formula; symmetry; case; method; remark; formation energy [eV per atom]; measured
TiNi austenite; -; -; HSEsol; -; -0.40; formation enthalpy = -67.7 kJ/mol, or -0.351 eV/atom (B2, 298.15 K, calorimetry)
CsBi3Se5; Pnma; -; r2SCAN, corrected for spin-orbit coupling; -; -0.58; -
PtAs2; Pa-3; -; revPBE; -; -0.46; formation enthalpy = -176 kJ/mol (give or take 0.051, at 298 K, from decomposition pressures by torsion effusion)
K2Au2SnS4; P-1; -; HSE06, corrected for spin-orbit coupling; it relaxed far from the starting structure; -0.77; -
β-GeS2; P2_1/c; -; LAK; -; -0.41; formation enthalpy = -125 kJ/mol, or -0.431 eV per atom (at 298 K, by fluorine bomb calorimetry)
celestine (SrSO4); Pnma; -; DFT (LDA); -; -2.59; formation enthalpy = -1444 kJ/mol, or -2.494 eV/atom (celestine, 298 K)
CeRhIn5; P4/mmm; -; DFT-PBE; -; -0.44; -
K2B4O7; P-1; -; r2SCAN+D4; -; -2.58; K2B4O7 (phase not stated): formation enthalpy = -796.9 kcal/mol, or -2.658 eV/atom (polycrystal, 298 K, solution calorimetry)
antifluorite Li2Se; -; -; DFT (r2SCAN); -; -1.43; formation enthalpy = -425.8 kJ/mol (electrochemistry and calorimetry)
Heusler Ru2MnGe; -; -; HSEsol; -; -0.46; -
B2 HoRh; -; on the r2SCAN structure; RPA; -; -0.89; formation enthalpy = -174 kJ/mol (298 K, high temperature calorimetry)
δ3-MoN; -; -; vdW-DF2; -; -0.33; MoN (phase not stated): formation enthalpy = -17 kcal/mol
brownmillerite Ca2Fe2O5; -; -; hybrid DFT (HSE06); -; -2.37; formation enthalpy = -511.3 kcal/mol, or -2.4636 eV/atom (298 K)
ScCl3; R-3; -; vdW-DF3-opt2; -; -2.35; formation enthalpy = -925.1 kJ/mol (298 K)
defect chalcopyrite CdIn2Te4; -; -; r2SCAN0; -; -0.61; -
YbCl2; Pbca; -; r2SCAN+D4; -; -2.68; formation enthalpy = -191.1 kcal/mol (298 K)
RbAg2SbS4; P3_221; -; BEEF-vdW; it relaxed far from the starting structure; -0.43; -
Tl2SnS3; C2/m; -; vdW-DF3-opt2; -; -0.43; -
Pt2B; P6_3/mmc; -; PBE+D3; -; -0.17; -
CsCl-type CsBr; -; -; DFT-PBE; -; -1.77; formation enthalpy = -395 kJ/mol (298 K)
chalcopyrite ZnGeAs2; I-42d; -; vdW-DF3-opt2; -; -0.15; formation enthalpy = -73.2 kJ/mol
rock-salt AgF; -; -; DFT (LDA); -; -0.93; formation enthalpy = -205 kJ/mol, or -1.06 eV per atom (at 298 K, from a thermochemical table)
marcasite-type RuAs2; Pnnm; -; hybrid DFT (HSE06); -; -0.59; -
LuFe2O4; R-3m; -; r2SCAN+D4; -; -2.41; -